crystal & symmetry & system & functional & calculated VBM–CBM gap [eV] & experiment \\
\hline
MgScCu4 & F-43m & +1% uniaxial strain along [111] & HSE06 & 0.00 & - \\
Cs4PdPtH4 & Cmmm & - & HSE06 & 1.91 & - \\
MgHg$_3$SeTe$_3$ & R3m & +0.8% (0001) biaxial strain & HISS & 0.51 & - \\
LT-TiPtGe & - & under an applied pressure of 12 GPa & HSE06 & 1.74 & - \\
Ti$_6$PtPd & Pm$\bar{3}$ & - & HSE06 & 0.00 & - \\
AuAsSe & Cm & cell parameters taken from AuAsTe & LDA & 0.00 & - \\
Li$_2$PtO$_3$ & C2/m & uniaxial strain ε = +0.75% along [100] & PBEsol & 1.98 & unstrained Li2PtO3 (C2/m): band gap 2.3 eV (UV-visible reflectance) \\
tetradymite Bi$_2$Te$_2$S & - & -3% [11$\bar{2}$0] uniaxial strain, lateral dimensions fixed & DD-r2SCANH+SOC & 0.31 & unstrained Bi2Te2S (R-3m): band gap 0.22 eV (polycrystal, from the Seebeck coefficient against temperature) \\
Ti$_3$InSi$_2$ & P4/mmm & cell parameters taken from Ti$_3$InAl$_2$ & vdW-DF3-opt1 & 0.00 & - \\
Sr$_4$GeSn & R$\bar{3}$m & - & LDA & 0.28 & - \\
Ta$_3$P$_5$ & Cmcm & +1.5% (010) biaxial strain & HSE06 & 0.00 & - \\
ScHf3N4 & Pm-3m & - & HISS & 0.00 & - \\